{"compound": "Ba2ZrTiO6", "space_group": "P4/mmm", "method": "PET-OMat-S (machine-learned potential)", "average volume per atom [Å3/atom]": 14.1}
{"compound": "AuPdSn2", "space_group": "P-31m", "method": "rSCAN", "average volume per atom [Å3/atom]": 21.3}
{"compound": "Cd6S3Se2Te", "space_group": "P4/mmm", "method": "PBEsol", "remark": "doubtful", "average DOS within approximately ±0.4 eV of the Fermi level [states/eV per atom]": 0.161}
{"compound": "baddeleyite-type TiO2", "space_group": "P21/c", "system": "+2% biaxial strain in the (100) plane", "method": "HSE06", "remark": "doubtful: it includes the strain energy of another functional's geometry", "energy relative to the unstrained structure [meV per atom]": 7.437}
{"compound": "ZnO", "space_group": "P6_3/mmc", "method": "r2SCAN+D3(BJ)", "average volume per atom [Å3/atom]": 13.6, "measured": "ZnO (P63mc): volume 11.80 Å³/atom (diffraction)"}
{"compound": "In2PAs", "space_group": "Cm", "system": "-2% uniaxial strain along [100]", "method": "PBE", "calculated VBM–CBM gap [eV]": 0.00}
{"compound": "W2Re", "space_group": "Fmmm", "method": "rev-vdW-DF2", "average DOS within approximately ±0.2 eV of the Fermi level [states/eV per atom]": 0.733, "mean magnitude of the group velocity on the Fermi surface [10⁵ m/s]": 6.851}
{"compound": "YSc2GaN4", "space_group": "Cm", "method": "PBE", "conduction-band effective mass [m_e]": 0.31}
{"compound": "SnI2", "system": "nanosheet", "method": "PBE", "mean nearest-neighbour distance [Å]": 3.223, "z_max − z_min of the atomic positions [Å]": 3.689, "cell parameter a [Å]": 4.577, "⟨d⟩ from the Sn site to its 6 NNs [Å]": 3.223}
{"compound": "Mn2CrCo", "space_group": "Pmm2", "method": "WC", "average DOS within approximately ±0.2 eV of the Fermi level [states/eV per atom]": 1.215, "mean magnitude of the group velocity on the Fermi surface [10⁵ m/s]": 2.665}
{"compound": "SrCaSn2O6", "space_group": "Fm-3m", "system": "at 2.5 GPa", "method": "PBEsol", "conduction-band effective mass [m_e]": 0.22}
{"compound": "MgZnPI", "space_group": "P3m1", "system": "at 8 GPa", "method": "PBEsol", "average volume per atom [Å3/atom]": 22.7}
{"compound": "W3VSe4Te4", "space_group": "P3m1", "method": "rSCAN", "average DOS within approximately ±0.4 eV of the Fermi level [states/eV per atom]": 0.129, "spin polarisation near the Fermi level [%]": -3.70, "maximum local spin moment [μB]": 1.046}
{"compound": "fluorite-type MgF2", "system": "-2% uniaxial strain along [110]", "method": "vdW-DF-cx", "minimum optical phonon frequency ω_min at the Γ point (imaginary modes negative) [1/cm]": 295.1}
{"compound": "TiNbAlC", "space_group": "P-3m1", "method": "PBE", "average DOS within approximately ±0.2 eV of the Fermi level [states/eV per atom]": 0.313}
{"compound": "ordered Cd0.5Zn0.5S", "space_group": "P3m1", "method": "GLLB-SC", "calculated VBM–CBM gap [eV]": 2.43}
{"compound": "hexagonal Li3P", "space_group": "P6_3/mmc", "system": "+2% biaxial strain in the (0001) plane", "method": "PBE", "calculated minimum direct band gap [eV]": 2.141}
{"compound": "Li4BaPrCr8", "space_group": "Ima2", "method": "PBE", "cell parameter a [Å]": 9.392, "b lattice parameter [Å]": 17.83, "unit-cell parameter c [Å]": 5.778}
{"compound": "NaCd4P3", "space_group": "R-3m", "method": "PBEsol", "remark": "without LO-TO splitting", "highest Γ-point phonon frequency [1/cm]": 266}
{"compound": "Al4HfZrC5", "space_group": "R3m", "system": "+1% biaxial strain in the (0001) plane", "method": "SevenNet-0 (machine-learned potential)", "average volume per atom [Å3/atom]": 12.2}
{"compound": "MgTe", "space_group": "P6_3mc", "method": "PBEsol", "hole conductivity effective mass (directional harmonic mean) [m_e]": 0.445}
{"compound": "InGa2Al3N6", "space_group": "Cm", "system": "-2.4% biaxial strain in the (010) plane", "method": "HSE06@PBE", "calculated minimum direct band gap [eV]": 3.490}
{"compound": "Cs5RbCl6", "space_group": "P2/m", "method": "PBE", "remark": "without LO-TO splitting", "highest Γ-point phonon frequency [1/cm]": 141}
{"compound": "InGa2Al3P6", "space_group": "Pm", "system": "+1.5% biaxial strain in the (010) plane", "method": "GLLB-SC", "calculated minimum direct band gap [eV]": 2.446}
{"compound": "Fe2CoPd", "space_group": "Pmmm", "method": "PBEsol", "average volume per atom [Å3/atom]": 12.1}
{"compound": "MgGaAlSe4", "space_group": "I-4", "method": "SevenNet-0 (machine-learned potential)", "average volume per atom [Å3/atom]": 26.1}
{"compound": "WAl5", "space_group": "P6_322", "system": "-0.8% uniaxial strain along [0001]", "method": "r2SCAN", "average transverse strain [%]": 0.152}
{"compound": "In4GaAl2P7", "space_group": "R3m", "system": "-1% uniaxial strain along [0001]", "method": "PBE", "conduction-band effective mass [m_e]": 0.15}
{"compound": "Sn3Sb4", "space_group": "P6_3/m", "system": "at 1.5 GPa", "method": "PBEsol", "calculated VBM–CBM gap [eV]": 0.00}
{"compound": "B20 MnSi", "method": "MS2", "average DOS within approximately ±0.2 eV of the Fermi level [states/eV per atom]": 0.326, "spin polarisation near the Fermi level [%]": -98.53, "maximum local spin moment [μB]": 1.064, "measured": "ordered moment 0.4 μB (B20, for Mn, approximate, low-temperature helical phase)"}
{"compound": "VAu4", "space_group": "I4/m", "system": "+1.2% biaxial strain in the (110) plane", "method": "PBE", "average volume per atom [Å3/atom]": 17.3}
{"compound": "Al4TeSeS2", "space_group": "P3m1", "system": "at 1.5 GPa", "method": "LAK", "calculated VBM–CBM gap [eV]": 0.87}